Calculated properties

crystal & symmetry & case & theory & remark & result & measured \\
\hline
TlIr$_5$ & Cmmm & - & PET-OMat-S (machine-learned potential) & - & Hill shear modulus 95.73 GPa; VRH Young's modulus 254.3 GPa; Poisson's ratio (Voigt–Reuss–Hill average) 0.328; speed of sound (longitudinal, polycrystalline) 4.278 km/s; polycrystalline transverse sound velocity 2.163 km/s; elastic Debye temperature θ$_D$ 287.9 K & - \\
Be$_4$NaAs$_3$ & R-3m & - & r²SCAN+rVV10 & doubtful: it includes the strain energy of another functional's geometry & E$_f$ -0.3 eV/atom & - \\
Ba$_4$As & Pm-3m & - & HISS+SOC & - & average volume per atom 57 Å^3/atom & - \\
AgCu2I4 & P-42m & - & HSE & - & calculated electronic band gap 0.0 eV & - \\
AlScBa$_2$O$_5$ & Imma & - & MACE-MPA-0 (machine-learned potential) & - & min. optical phonon freq. at Γ (imag. as negative) 86.09 cm-1 & - \\
V$_3$ZrC$_4$ & Pm-3m & - & LDA & - & average volume per atom 10 Å^3/atom & - \\
WHfB$_2$ & Amm2 & - & GGA-PBEsol & - & Poisson's ratio (Voigt–Reuss–Hill average) 0.199; speed of sound (longitudinal, polycrystalline) 6.237 km/s; polycrystalline transverse sound velocity 3.823 km/s; elastic Debye temperature θ$_D$ 561.2 K & - \\
calcium thioaluminate & R-3m & +3% [1-100]/[0001] shear strain & LDA & - & calculated smallest valence-to-conduction band gap at the same k-point 1.418 eV & CaAl2S4 (Fddd): optical gap = 4.83 eV (at 13 K, by optical absorption, on a single crystal) \\
In$_2$Ni$_4$Co$_2$BC & I4/mmm & - & SOGGA11 & - & near-Fermi-level density of states (DOS, window half-width ≈ 0.2 eV) 0.731 states/eV per atom; spin polarisation near the Fermi level -3.61 %; maximum spin magnetic moment on a single atom 0.538 Bohr magnetons & - \\
Ti4TaCo3 & P4/mmm & -0.8% uniaxial strain along [110] & GGA-PBEsol & - & near-Fermi-level density of states (DOS, window half-width ≈ 0.2 eV) 1.042 states/eV per atom; strain energy per atom 0.403 meV atom⁻¹; uniaxial normal stress (compression negative) -1.077 GPa & - \\
MnMo$_3$ & Cmmm & - & PBEsol+DMFT & - & largest lasting magnetic moment of any d shell in the paramagnetic regime 2.372 Bohr magnetons; largest instantaneous d-electron local moment 2.973 Bohr magnetons & - \\
Be$_4$Cd$_2$S$_5$Se & R3m & - & GGA-PBEsol & - & static relative permittivity 9 & - \\
Sn$_2$Pb$_2$Se$_2$TeS & Cm & under uniaxial strain of +1.6% in the [010] direction & HSE & - & a-axis lattice constant 14.48 Å; unit-cell parameter b 4.400 Å; c 7.460 Å; density ρ 6.856 g cm⁻³; average distance from each atom to its closest neighbor 2.908 Å; shortest Te–neighbor distance in the first coordination shell 3.034 Å & - \\
SnAg$_2$BaS$_2$Se$_2$ & C2 & +2% (001) biaxial strain, out-of-plane dimension fixed & GGA-PBEsol & - & min. optical phonon freq. at Γ (imag. as negative) 31.70 cm-1 & - \\
BaLi$_4$Sb$_2$ & R-3m & - & PET-MAD-S 1.6 (machine-learned potential) & - & average volume per atom 25 Å^3/atom & - \\
Al$_2$In$_3$P$_3$As$_2$ & Imm2 & (001) in-plane biaxial strain of -1% & r²SCAN & - & min. optical phonon freq. at Γ (imag. as negative) 47.91 cm-1 & - \\
CuGaAl & P4/nmm & - & mBEEF & - & near-Fermi-level density of states (DOS, window half-width ≈ 0.2 eV) 0.273 states/eV per atom; total energy with respect to the F-43m structure 18.79 meV atom⁻¹ & - \\
AlCuNi$_2$ & I4/mmm & (001) in-plane biaxial strain of +0.5% & HSE & without LO-TO splitting & highest-frequency Γ mode without LO–TO splitting 316 cm-1 & - \\
N$_2$IBrCl$_2$ & P-1 & - & r²SCAN+D4 & - & average electron effective mass 1.66 mₑ & - \\
SnMgPAs & R3m & - & HSE & - & average volume per atom 26 Å^3/atom & - \\
Al5Sb3As2 & Cm & - & r²SCAN & - & mean Sb-site bond distance (CN = 4) 2.650 Å & - \\
VPd2Ag & Fmmm & - & r²SCAN & - & average volume per atom 15 Å^3/atom & - \\
Ga$_3$InSbAs$_3$ & Pm & - & GGA-PBEsol & - & min. optical phonon freq. at Γ (imag. as negative) 22.43 cm-1 & - \\
RbSiH$_2$ & C2 & +2% (100) biaxial strain, out-of-plane dimension fixed & GGA-PBEsol & - & strain energy per atom 1.397 meV atom⁻¹; half-trace of the in-plane stress tensor (compression negative) 0.464 GPa & - \\